Simulation summary

Crystal & Symmetry & System & observed & Theory & Remark & Result \\
\hline
orthorhombic Zr$_{2}$Ga$_{2}$SiTe & Cmcm, orthorhombic & - & - & r2SCAN+rVV10 & - & net magnetic moment μ 0.00 μB/atom \\
calcite-type indium borate(10$\bar{1}$4) slab & - & against: CdTe & - & band alignment (HSE06, as a correction to r2SCAN+rVV10) & - & conduction-band discontinuity ΔE$_{C}$ with respect to CdTe (HSE06 hybrid functional) 0.37 eV; HSE06 hole injection barrier from CdTe 2.73 eV; lower of the HSE06 electron and hole injection barriers from CdTe 0.37 eV \\
tetragonal aluminum antimonate & P$\bar{4}$2$_{1}$m, tetragonal & Be at the Al position ($\mathrm{Be_{Al}}$) & - & the study of a defect (r2SCAN, against HSE06's band edges, with one trapped carrier's self-interaction removed) & - & defect formation energy at mid-gap under the most favorable growth conditions 2.02 eV \\
tetragonal CsNi$_{2}$Sn$_{6}$ & P4/mbm, tetragonal & - & - & GGA-PBE & - & formation enthalpy -0.17 eV per atom \\
orthorhombic ordered NbO$_{2}$Br$_{0.5}$Cl$_{0.5}$ & Pmn2$_{1}$, orthorhombic & gap: G0W0 & - & the Bethe-Salpeter equation (on r2SCAN's bands) & - & Bethe-Salpeter binding energy E$_{b}$ of the first singlet exciton 0.308 eV \\
tetragonal BaAg$_{2}$Al$_{2}$ & I4/mmm, tetragonal & - & - & GGA-PBE & - & average volume per atom 24.3 A^3/atom \\
rhombohedral Ba$_{2}$PbB$_{6}$O$_{12}$(10$\bar{1}$7) slab & R$\bar{3}$, rhombohedral & - & - & r2SCAN+rVV10 & - & specific surface energy 0.46 J/m2 \\
orthorhombic rubidium germanium iodide & P2$_{1}$2$_{1}$2$_{1}$, orthorhombic & H at an interstitial site ($\mathrm{H_{i}}$) & - & the study of a defect (r2SCAN+rVV10, against HSE06's band edges, with one trapped carrier's self-interaction removed) & - & defect formation energy at mid-gap under the most favorable growth conditions 1.20 eV \\
tetragonal ZrPd$_{2}$Au & I4/mmm, tetragonal & - & - & GGA-PBE & - & net magnetic moment μ 0.00 μB/atom \\
monoclinic WOSe$_{3}$(021) slab & C2/c, monoclinic & - & - & r2SCAN+rVV10 & may be polar & specific surface energy 0.25 J/m2 \\
Cl/Si$_{5}$/H (strain ε = −1.5%, hole concentration p = 8×10¹² cm⁻²) & - & - & - & VASP (PBE, rigid bands) & - & Stark-induced change in the band gap 0 meV \\
Li2PbO3 & C2/m & - & - & r2SCAN+rVV10 & - & calculated energy gap 2.12 eV \\
MgGaAlTe4 & I-4 & - & - & r2SCAN+rVV10 & - & average volume per atom 32.0 A^3/atom \\
tetragonal Zn$_{3}$S$_{2}$F$_{2}$ & I$\bar{4}$m2, tetragonal & - & - & r2SCAN meta-GGA & - & formation enthalpy -1.64 eV per atom \\
hexagonal RbLuSe$_{2}$ & P6$_{3}$mc, hexagonal & - & - & r2SCAN+rVV10 & - & D$_{calc}$ 5.94 g cm⁻³; formation energy ΔE$_{cp}$ relative to the most competing phases 16 meV per atom; cohesive energy 4.65 eV per atom \\
tetragonal Ti$_{2}$NiSn & P$\bar{4}$m2, tetragonal & - & - & r2SCAN meta-GGA & - & formation enthalpy -0.39 eV per atom \\
rhombohedral Pb$_{2}$LuNbO$_{6}$ & R3, rhombohedral & - & - & r2SCAN meta-GGA & - & net magnetic moment μ 0.00 μB/atom \\
Y2Be2SiO7 & P-421m & - & - & r2SCAN meta-GGA & - & formation enthalpy -3.45 eV per atom \\
rock-salt vanadium carbide & Fm$\bar{3}$m, cubic & - & formation enthalpy -101 kJ/mol (298 K) & r2SCAN meta-GGA & - & formation enthalpy -0.53 eV per atom \\
hexagonal aluminum selenite & P6$_{3}$/m, hexagonal & - & - & G0W0@r2SCAN & - & calculated direct–fundamental quasiparticle gap difference (G₀W₀, electron–hole interaction neglected) 0.02 eV \\
hexagonal perovskite barium nickelate & - & neutral O vacancy defect ($\mathrm{Vac_{O}}$) & - & r2SCAN meta-GGA & - & vacancy-induced Δμ$_{tot}$ 0.00 μ_B \\
silicon containing 4×10¹³ aluminum atoms/cm³ and strained by +0.6% & - & - & - & VASP (PBEsol) & the next with an even envelope & energy separation to the next level 28.7 meV \\
TiC/1.8 nm HfO$_{2}$/0.7 nm SiO$_{2}$ gate stack with 3 N in the O layer and 4 Hf in the contact atomic layer & - & - & - & GGA-PBEsol & - & interface separation work (W$_{sep}$) 8.50 J/m2 \\
hexagonal PrNb$_{6}$Sn$_{6}$ & P6/mmm, hexagonal & - & - & r2SCAN meta-GGA & 4f moments left out & net magnetic moment μ 0.00 μB/atom \\
tetragonal Ba$_{2}$MgF$_{6}$ & I4/mmm, tetragonal & - & - & GGA-PBEsol & - & formation enthalpy -3.77 eV per atom \\
monoclinic InGe$_{2}$TaO$_{8}$ & C2/c, monoclinic & - & - & r2SCAN meta-GGA & - & calculated energy gap 3.92 eV \\
orthorhombic germanium dioxide & Pnma, orthorhombic & - & GeO2 (phase not stated): formation enthalpy -538 kJ/mol, or -1.86 eV/atom (298 K) & r2SCAN meta-GGA & - & formation enthalpy -1.75 eV per atom \\
Se incorporated into Al$_{31}$Ga$_{17}$N$_{48}$ & - & - & - & HSE (32% exact exchange) with Kumagai-Oba charge correction & - & depth of the (+/−) level 0.0280 eV; effective U 0.0863 eV; photoionization energy 0.928 eV \\
rhombohedral Cs$_{4}$Bi$_{2}$CdCl$_{12}$ & R$\bar{3}$m, rhombohedral & - & optical gap 3.2 eV (powder, diffuse reflectance) & r2SCAN+rVV10 & - & calculated energy gap 3.33 eV \\
WP2 & Cmc21 & (010) surface & - & PET-MAD & - & E$_{TS}$ for H$_{2}$ dissociation (relaxed and evaluated with an ML potential) 0.21 eV; ΔE$_{ads}$ of undissociated H$_{2}$ (relaxed and computed with an ML potential) -0.09 eV; machine-learned force field (MLFF) energy of side-by-side H$_{2}$ dissociation products at MLFF-optimized geometries -0.02 eV \\
tetragonal BaPt$_{3}$Al$_{4}$ & P4/mmm, tetragonal & - & - & r2SCAN meta-GGA & - & calculated energy gap 0.00 eV \\
hexagonal Gd2O2S & P-3m1 & - & formation enthalpy -1744 kJ/mol (powder, average of compiled experimental values) & r2SCAN meta-GGA & - & formation enthalpy -3.42 eV per atom \\